Computed values

[MS2] tetragonal TiHf₃CN₃ (P4mm, tetragonal), -2% biaxial strain in the (110) plane: calculated bandgap = 0.00 eV
[BLYP] orthorhombic VNb₂N₃ (Immm, orthorhombic), at 3 GPa: electronic DOS in a window of about ±0.2 eV centered on the Fermi energy = 0.593 states/eV per atom, near-E_F spin polarization = 37.19 %, largest on-site spin moment = 1.567 Bohr magnetons
[DFT-PBEsol] rhombohedral MoW₂N₃ (R3, rhombohedral): electronic DOS in a window of about ±0.4 eV centered on the Fermi energy = 0.659 states/eV per atom
[DFT-PBE] tetragonal GeZrO₄ (P4̄m2, tetragonal) (remark: without LO-TO splitting): top zone-centre optical mode = 680 cm⁻¹ [experimental value: GeZrO4 (I41/a): highest zone-centre phonon 802 cm⁻¹ (powder, Raman spectroscopy)]
[DFT-PBEsol] rhombohedral GaBP₂ (R3m, rhombohedral): calculated bandgap = 0.30 eV
[DFT-PBE] Ni2Ge (Pnma), -0.75% biaxial strain in the (001) plane: longest Ni bond length in the first coordination shell = 2.785 Å, lattice strain perpendicular to the (001) planes = 0.776 %
[PET-OMAD-S (machine-learned potential)] tetragonal Si₂CGe (P4̄m2, tetragonal), -2% biaxial strain in the (001) plane: cell volume per atom = 14.6 Å³/atom
[DFT-PBE] Ir5NiIn2C2 (P4/mbm): formation energy = 0.45 eV per atom
[DFT-PBEsol] NbMo3 (Cmmm): electronic DOS in a window of about ±0.2 eV centered on the Fermi energy = 0.508 states/eV per atom, Fermi-surface average of v_F = 7.185 10⁵ m/s
[MACE-MPA-0 (machine-learned potential)] orthorhombic Pt₃Co₃Fe₂ (Fmmm, orthorhombic): lowest zone-centre optic mode frequency (negative when imaginary) = 47.96 cm⁻¹
[DFT-PBE] orthorhombic SnPbSTe (Pmmn, orthorhombic), +2.4% uniaxial strain along [001]: lowest zone-centre optic mode frequency (negative when imaginary) = -55.56 cm⁻¹
[DFT-PBE] trigonal NiRhRu (P3m1, trigonal), on the lattice of RuCoNi: electronic DOS in a window of about ±0.2 eV centered on the Fermi energy = 1.381 states/eV per atom, Fermi-surface average of v_F = 3.603 10⁵ m/s, Drude ħω_p (rms average over x, y and z) = 7.325 eV, Drude plasma frequency for light polarized in the basal plane = 7.740 eV, intraband plasma energy for polarisation parallel to the c axis = 6.415 eV, mean ρ_0 × λ over crystal directions = 4.439 10⁻¹⁶ Ω m²